formula  space group  system  lab value  method  remark  result
zinc-blende SiC  -  -  smallest direct gap = 6.0 eV (cubic, 300 K)  GW (G0W0 from LDA)  -  computed Eg^dir 5.713 eV
Ge₂PBr  -  isolated sheet  -  GGA-PBEsol  -  computed Eg^dir 1.129 eV
TaNbCN  P3m1, no. 156  -2.4% uniaxial strain along [0001]  -  AM05  -  density of states within about 0.2 eV of the Fermi energy 0.495 states/eV per atom; mean carrier speed at the Fermi energy 3.857 10⁵ m/s
ordered Mg₀.₇₅Zn₀.₂₅O  Cmmm, no. 65  +2.4% biaxial strain in the (001) plane  -  GGA-PBEsol  -  distance from magnesium to the furthest atom in its first coordination sphere 2.163 angstrom; out-of-plane strain normal to (001) -1.161 %
Sr₂HfZrO₆  I4/m, no. 87  -  -  GGA-PBEsol  -  computed energy band gap 3.9 eV
YFe₅  P6/mmm, no. 191  -3% biaxial strain in the (0001) plane  -  r2SCAN meta-GGA  -  net magnetization 1.8 μB per atom
Sc2InAl2N5  R-3m  +2% uniaxial strain along [0001]  -  MACE-MPA-0 (machine-learned potential)  -  wavenumber of the lowest-lying optical phonon at the Brillouin zone centre (negative if imaginary) 90.13 cm^-1
CsCl-type RhAl  -  -  -  r2SCAN meta-GGA  -  density of states within about 0.2 eV of the Fermi energy 0.241 states/eV per atom; mean carrier speed at the Fermi energy 6.106 10⁵ m/s
CoRu₂Si₆  Immm, no. 71  -  -  GGA-PBEsol  -  D_calc 5.755 g/cm3; mean nearest-neighbour distance 2.300 angstrom; unit-cell edge length a 3.656 angstrom; unit-cell parameter b 6.159 angstrom; unit-cell parameter c 11.01 angstrom; mean distance between the ruthenium site and the 8 closest atoms 2.476 angstrom
CdV2O6  C2/m  -  -  LAK  -  electron effective mass 3.97 m0
LaYAl₂O₆  I4̄2m, no. 121  -3.6% uniaxial strain along [100], other dimensions held  -  GGA-PBE  -  harmonic mean of the directional hole effective masses 0.965 m0
Cu4ICl3  P-43m  -2% biaxial strain in the (111) plane  -  optB88-vdW  -  electron effective mass 0.21 m0
SrZn₂As₂  P3̄m1, no. 164  -  -  r2SCAN meta-GGA  -  computed Eg^dir 0.769 eV
YInAl2As4  P4/mmm  -  -  GGA-PBEsol  -  density of states within about 0.2 eV of the Fermi energy 0.328 states/eV per atom
corundum-type In₂O₃  R3̄c, no. 167  +3% uniaxial strain along [0001]  -  GGA-PBEsol  -  strain energy 5.206 meV per atom; uniaxial normal stress (compression negative) 4.578 GPa
PbHfO₃  Amm2, no. 38  +2.4% biaxial strain in the (100) plane  -  r2SCAN meta-GGA  -  distance from oxygen to the furthest atom in its first coordination sphere 2.255 angstrom; out-of-plane strain normal to (100) -1.546 %
ordered Ta₀.₆Nb₀.₄N  Amm2, no. 38  +1% biaxial strain in the (001) plane  -  optB86b-vdW  -  density of states within about 0.2 eV of the Fermi energy 0.051 states/eV per atom
CsPbBr₂Cl  P4/mmm, no. 123  -2% biaxial strain in the (110) plane  unstrained CsPbBr2Cl (alloy, Pnma): band gap = 2.59 eV  DFT-LDA  -  computed Eg^dir 0.983 eV
WSi₂  Fddd, no. 70  -  -  GGA-PBEsol  doubtful: it includes the strain energy of another functional's geometry  ΔE relative to P6422 337.6 meV per atom
ordered Sc₀.₈In₀.₂N  C2/m, no. 12  +1.6% uniaxial strain along [001], other dimensions held  -  GGA-PBEsol  -  strain energy 3.506 meV per atom; uniaxial normal stress (compression negative) 6.405 GPa
ordered Ge₀.₂₅Si₀.₇₅O₂  Cmmm, no. 65  +0.8% biaxial strain in the (001) plane  -  PBE0@PBE  -  computed Eg^dir 6.591 eV
VNiSi  F4̄3m, no. 216  -  -  GGA-PBEsol  -  elastic stiffness constant C12 141.5 GPa; elastic stiffness constant C44 93.22 GPa; largest on-site spin moment 0.672 μ_B; νH 0.310; longitudinal wave velocity of the polycrystalline aggregate 7.128 km s⁻¹; S-wave velocity of the polycrystalline material 3.743 km s⁻¹
AlGa2PAs2  Imm2  -  -  GGA-PBEsol  without LO-TO splitting  highest Γ-point phonon frequency 417 cm^-1
Pb₂TiSnO₆  P4/mmm, no. 123  -  -  GGA-PBE  -  D_calc 8.470 g/cm3; mean nearest-neighbour distance 2.165 angstrom; unit-cell edge length a 5.713 angstrom; unit-cell parameter c 4.066 angstrom; mean distance between the lead site and the 12 closest atoms 2.863 angstrom